Benchmark for NaMnSi2O6 (C2/c)

### Volume
| source | value | notes |
|---|---|---|
| experiment | 10.60 Å³/atom | diffraction |
| experiment | 10.60 Å³/atom | diffraction |
| HSE06 hybrid DFT | 10.65 Å³/atom | calculated |
| MACE-MPA-0 (machine-learned potential) | 11.06 Å³/atom | calculated |
| DFT (PBE) | 10.98 Å³/atom | calculated |
| r2SCAN meta-GGA | 10.61 Å³/atom | calculated |
| r²SCAN+U | 10.64 Å³/atom | calculated |
| r²SCAN+rVV10 | 10.5 Å³/atom | calculated |
| PBE+U | 11.07 Å³/atom | calculated |
| r²SCAN+U+rVV10 | 10.53 Å³/atom | calculated |
| DFT (PBEsol) | 10.64 Å³/atom | calculated |

### Density
| source | value | notes |
|---|---|---|
| experiment | 3.61 g/cm³ | namansilite (pyroxene) |
| experiment | 3.51 g/cm³ | clinopyroxene |
| r²SCAN+rVV10 | 3.64 g/cm³ | calculated |
| r²SCAN+U+rVV10 | 3.63 g/cm³ | calculated |
| HSE06 hybrid DFT | 3.59 g/cm³ | calculated |
| r2SCAN meta-GGA | 3.6 g/cm³ | calculated |
| DFT (PBE) | 3.48 g/cm³ | calculated |
| r²SCAN+U | 3.59 g/cm³ | calculated |